Calculations on Al4Au4BaTi in P4mm with PET-OMat-S (machine-learned potential) yield a volume per atom of 20.7 Å3/atom.
With PET-OMAD-S (machine-learned potential), we obtain for chalcopyrite CuInSe2 in I-42d (uniaxial strain ∥ [001]: -2%) a strain energy of 0.953 meV/atom and a uniaxial tensile stress (negative in compression) of -0.589 GPa.
With PBEsol, we obtain for O5SnW in I4mm a volume per atom of 18.6 Å3/atom.
Calculations on Hg2S3SeZn2 in P3m1 with SevenNet-l3i5 (machine-learned potential) yield a heat of formation of -0.42 eV/atom.
Calculations on Ag2K2SeTe in P4mm with r2SCAN+D3(BJ) yield a calculated band gap of 1.11 eV.
With PET-MAD-S 1.6 (machine-learned potential), we obtain for trigonal BaSi2 (ε_biax = -4.5% in the (0001) plane) a strain energy of 38.85 meV/atom and a direction-averaged in-plane stress σip (positive for tension) of -6.220 GPa.
Calculations on As3GaIn2 in P3m1 with PBEsol yield a heat of formation of -0.21 eV/atom.
Calculations on NbO8TiV2 in Pm (uniaxial strain ∥ [001]: +3%) with LDA yield a magnetic moment of 0.21 Bohr magnetons per atom.
Calculations on Al2C2Nb3Ti in P-3m1 (ε_biax = -1% in the (0001) plane) with PBE yield an a of 3.064 Å, a unit-cell parameter c of 28.05 Å, a ρ_calc of 5.893 g/cm3, an avg. NN distance rNN of 2.333 Å, a shortest Ti nearest-neighbour distance of 2.107 Å and a maximum first-shell Ti–neighbour separation r_max of 2.107 Å.
Calculations on MgNb2Se6 in P42/mnm with PBE yield a mean density of states in a window of roughly ±0.4 eV centred on EF of 0.370 states/eV per atom.
With revPBE, we obtain for a 2D form of NbS2 (with the lattice vectors of VS2) a mean density of states in a window of roughly ±0.2 eV centred on EF of 0.804 states/eV per atom.
With PBEsol, we obtain for beta-NaFeO2-type GeN2Zn a volume per atom of 11.3 Å3/atom. In the lab, it shows a volume of 11.40 Å³/atom (diffraction).
Calculations on HfSe4Ti in P-4m2 with MACE-MPA-0 (machine-learned potential) yield a volume per atom of 22.8 Å3/atom.
Calculations on RbYS2 in R-3m with PBE yield a CBM effective mass of 0.58 m_0.
Calculations on MgO4Zn3 in P3m1 (ε_biax = +2% in the (0001) plane) with PBEsol yield a harmonic average of the effective mass of holes over crystal directions of 0.607 m_0, a strain energy of 5.874 meV/atom and a direction-averaged in-plane stress σip (positive for tension) of 3.944 GPa.
With LDA, we obtain for Li2TiMoO6 in R-3 (remark: doubtful) a harmonic average of the effective mass of holes over crystal directions of 1.694 m_0.